Simulation summary

Task: estimate the DFT-PBEsol result for Zn2STe in P-4m2 (+3.6% biaxial strain in the (001) plane, other dimensions held).
Answer: mean nearest-neighbour distance 2.490 Å, shortest Te–neighbor distance in the first coordination shell 2.639 Å and maximum first-shell Te–neighbour separation r_max 2.639 Å

Q: What does DFT-PBEsol give for ZrAg₂Cd in Fm3̄m, No. 225?
A: The C44 is 74.71 GPa and the Poisson's ratio (Hill) is 0.360.

Task: estimate the DFT-PBEsol result for face-centered cubic La.
Answer: volume 33.3 A^3/atom
Experiment gives it a volume of 37.03 Å³/atom (diffraction).

Q: What does DFT-PBE give for cubic antiperovskite MgCNi₃ (at 6 GPa)?
A: The volume is 10.8 A^3/atom.

Task: estimate the PBE+D4 result for In in I4/mmm, No. 139 (+1% biaxial strain in the (110) plane) (remark: doubtful).
Answer: strain energy Es 1.139 meV atom⁻¹

Task: estimate the DFT-PBEsol result for TaVGe in P3m1.
Answer: minimum optical phonon frequency ω_min at the Γ point (imaginary modes negative) 121.4 cm^-1

Q: What does PET-OMAD-S (machine-learned potential) give for GaAlSb2 in I-42d?
A: The bulk modulus B is 48 GPa.

Q: What does DFT-PBEsol give for Mo (+0.8% biaxial strain in the (001) plane)?
A: The theoretical density is 10.29 g cm⁻³, the mean nearest-neighbour distance is 2.720 Å, the shortest Mo–neighbor distance in the first coordination shell is 2.720 Å, the maximum first-shell Mo–neighbour separation r_max is 2.720 Å and the (001) out-of-plane strain is -0.507 %.
Experiment gives unstrained Mo (Im-3m) a density of 10240 kg/m³.